SeO$_{3}$ (Cmcm, No. 63) by OFR2 -> mean electron effective mass 0.75 electron masses
ZnN$_{4}$H$_{8}$Cl$_{2}$ (C2/m, No. 12) by HSE06 -> volume 9.8 Å³ per atom [lab value: volume 9.44 Å³/atom (diffraction)]
Pd10AlGaAs2 (I4/mmm) by SevenNet-l3i5 (machine-learned potential) -> elastic constant C44 62.83 GPa, Poisson's ratio (Hill average) 0.359, longitudinal speed of sound in a polycrystal 4.731 km/s, transverse speed of sound in a polycrystal 2.218 km/s, elastic Debye temperature 295.8 K
Ba$_{4}$Hf$_{3}$O$_{10}$ (I4/mmm, No. 139) by PBEsol -> elastic constant C33 262.0 GPa, elastic constant C44 61.20 GPa, Poisson's ratio (Hill average) 0.266, longitudinal speed of sound in a polycrystal 5.627 km/s, transverse speed of sound in a polycrystal 3.178 km/s, elastic Debye temperature 425.8 K
SmScP$_{2}$ (R$\bar{3}$m, No. 166), in the LaScP$_{2}$ lattice by PBEsol -> mean distance to the nearest neighbour 2.771 Å, mean distance from the Sm site to its 6 nearest neighbours 2.892 Å
Au$_{4}$TeSe$_{5}$ (I4/m, No. 87), in the Ag$_{4}$TeSe$_{5}$ lattice by r2SCAN -> density of states within about 0.2 eV of the Fermi level 0.442 states/eV per atom
Mg$_{3}$Zn$_{3}$S$_{2}$Se$_{4}$ (P3m1, No. 156) by PET-MAD-S 1.6 (machine-learned potential) -> shear modulus (Hill average) 22.99 GPa, Young's modulus (Hill average) 60.81 GPa, elastic constant C11 91.13 GPa, elastic constant C12 43.12 GPa, elastic constant C13 35.98 GPa, elastic constant C33 100.5 GPa
C$_{12}$H$_{16}$NiO$_{2}$S$_{8}$ (P$\bar{1}$, No. 2) by evGW0@r²SCAN -> calculated smallest direct gap 1.985 eV
AgIn$_{2}$F$_{7}$ (R$\bar{3}$m, No. 166) by HSE06 -> lattice constant a 3.826 Å, lattice constant c 32.13 Å, density 5.754 g/cm³, mean distance to the nearest neighbour 2.184 Å, shortest distance from Ag to its first shell of neighbours 2.531 Å, longest distance from Ag to its first shell of neighbours 2.808 Å
MgZn$_{3}$Se$_{2}$Te$_{2}$ (Pmm2, No. 25) by TASK -> hole mass (harmonic mean over directions) 0.430 m_e
CdHg3S4 (R3m), -2.4% uniaxial strain along [11-20] by r2SCAN -> lattice constant a 4.206 Å, lattice constant c 41.22 Å, density 6.773 g/cm³, mean distance to the nearest neighbour 2.555 Å, shortest distance from S to its first shell of neighbours 2.546 Å, longest distance from S to its first shell of neighbours 2.569 Å
MgCeNi$_{2}$P$_{2}$ (P$\bar{3}$m1, No. 164) by PBEsol -> formation energy -0.95 eV per atom
PbHg$_{4}$S$_{5}$ (P3m1, No. 156) by HSE06 -> calculated smallest direct gap 0.534 eV
TaNbCN (C2, No. 5) by r2SCAN -> density 11.26 g/cm³, mean distance to the nearest neighbour 2.187 Å, lattice constant a 10.91 Å, lattice constant b 6.294 Å, lattice constant c 5.466 Å, β of the conventional cell 109.5 °
RbKNaSb (P$\bar{3}$m1, No. 164) by r2SCAN -> formation energy -0.57 eV per atom
KLaSn2O6 (I-42m), +2% biaxial strain in the (001) plane by r2SCAN (remark: doubtful) -> hole mass (harmonic mean over directions) 1.456 m_e